DFT results

crystal	space group	system	theory	remark	largest spin moment on one atom [μB]	experimental value
PrAlH₆ (praseodymium aluminum hydride)	R3̄m, No. 166	-	DFT (PBEsol)	-	1.836	-
VSnS4	Imma	-	HISS	-	1.696	-
Cs₂VF₆ (cesium vanadium fluoride)	Fm3̄m, No. 225	-	r2SCAN meta-GGA	doubtful: the run may have ended in a false, metastable or unconverged electronic or spin state	0.870	-
Sr₂IrCuO₆ (strontium iridium copper oxide)	I4/m, No. 87	-	HISS	not the ground state	1.565	-
ZnWO₄ (zinc tungsten oxide)	P2/c, No. 13	substitutional Re impurity at the W site, 1 in 4	HISS	doubtful: differences from other cells or methods may come from unequal k-meshes, smearings or other settings	0.494	-
Ba₃UAgS₆ (barium uranium silver sulfide)	R3̄c, No. 167	-	DSH	-	1.284	-
Gd₂S₃ (gadolinium sulfide)	Pnma, No. 62	-	HSE12	-	7.022	-
SrV3O7	Pmmn	-	MGGAC	-	1.039	-
V₄AlSe₈ (vanadium aluminum selenide)	F4̄3m, No. 216	(001)-oriented surface, 15.1 Å film	HSE06 hybrid DFT	doubtful: the cells may be in different spin or electronic states, so their differences needn't come from the stated change	2.042	-
MgVO₃ (magnesium vanadium oxide)	Cmcm, No. 63	-	DFT-LDA	-	0.986	-
Sr-Ca compound Sr₅Ca	Pmmn, No. 59	substitutional Zr impurity at the Ca site, 1 in 4	DFT (PBEsol)	-	2.168	-
Cs2RhF4Cl2	I4/mmm	-	HSE03	-	0.695	-
LiCrSe₂ (lithium chromium selenide)	P3̄m1, No. 164	(101̄0)-oriented surface, 9.5 Å film	LDA+U	-	3.368	-
Fe2TiO5	C2/c	-	r2SCAN+rVV10	-	3.830	-
hexagonal Y₂O₃	P3̄m1, No. 164	substitutional Mo impurity at the Y site, 1 in 12	HSE06 hybrid DFT	doubtful: two programs disagree under PBEsol	2.472	-
Ga2GeO5	Pnnm	W substituting for Ge, 1 in 4	r2SCAN meta-GGA	doubtful: two programs disagree under PBEsol	0.888	-
V5S8	C2/m	-	DFT-LDA	doubtful: the moment doesn't fit the electron count, so bands are partly filled on this k-mesh	1.936	ordered moment 1.5 μB (for V, neutron diffraction)
SrMgSi (strontium magnesium silicide)	Pnma, No. 62	substitutional Sc impurity at the Sr site, 1 in 16	HISS	-	0.212	-
SrNi4O8	R-3m	N substituting for Ni (site 1 of 2), 6.25% N	HSE06 hybrid DFT	doubtful: the cells may differ in a second way, such as a distortion that only some of them made, so their differences needn't come from the stated change	0.921	-
MnCoO₄ (manganese cobalt oxide)	Imma, No. 74	(110)-oriented surface, 8.0 Å film	r2SCAN+rVV10	doubtful: the run may have ended in a false, metastable or unconverged electronic or spin state	2.629	-
BaCrS₃ (barium chromium sulfide)	P6₃/mmc, No. 194	substitutional Yb impurity at the Ba site, 25% Yb	DFT (PBEsol)	-	1.671	-
NaLaCoWO6	P21/m	-	SOGGA	-	2.557	-
orthorhombic perovskite VLaO₃	-	-	r2SCAN meta-GGA	not the ground state	1.592	ordered moment 1.3 μB (distorted perovskite, for V, neutron scattering)
CuBa₂Ge₂O₇	P4̄2₁m, No. 113	(100)-oriented surface, 8.5 Å film	PBEsol+U	-	0.597	-
AmI₂ (americium iodide)	P2₁/c, No. 14	(001)-oriented surface, 7.6 Å film	r2SCAN meta-GGA	-	6.875	-
CoI₂O₆	P2₁, No. 4	-	r2SCAN meta-GGA	-	2.632	-
Rb₂AuCl (rubidium gold chloride)	R3̄m, No. 166	substitutional Se impurity at the Cl site, 1 in 7	HSE06 hybrid DFT	doubtful: two programs disagree under PBEsol	0.836	-
EuH2	Pnma	(010) surface, 5.4 Å film	DFT (PBEsol)	-	6.651	-
HfMnAs₂O₈	I4̄m2, No. 119	-	r2SCAN+rVV10	not the ground state	4.423	-
ErNi2Ge2	I4/mmm	-	DFT (PBEsol)	-	2.559	-
CoZnAg₂TeO₆	C2, No. 5	-	HSE06 hybrid DFT	-	2.713	-
MnAu3	-	(0001) film, about 9 Å thick	HSE06 hybrid DFT	not the ground state	4.656	-